The (001) surface of Fe₂Co₂Ni [C2/m, no. 12] (film 5.5 angstroms in thickness) was studied in DFT-PBE, where its avg. NN distance r_NN equals 2.447 angstrom, its film thickness (nucleus to nucleus) equals 4.177 angstrom and its minimum nearest-neighbour distance equals 2.445 angstrom.
Within PET-OMat-S (machine-learned potential), fcc Fe [Fm-3m] is found to have a cell volume per atom of 10 Å³/atom. Experimentally, Fe (Fm-3m) has a volume of 11.89 Å³/atom (diffraction).